First-principles data

GGA-PBEsol run on NaFeF₃ (sodium iron trifluoride) in Cmcm, spins alternating (001) planes finished: volume = 11.4 Å³ per atom [measured: NaFeF3 (Cmcm): volume 11.95 Å³/atom (300 K, diffraction)]
WC run on PbCaZr2O6 in P4/mmm (remark: doubtful) finished: hole mass (harmonic mean over directions) = 1.602 m_e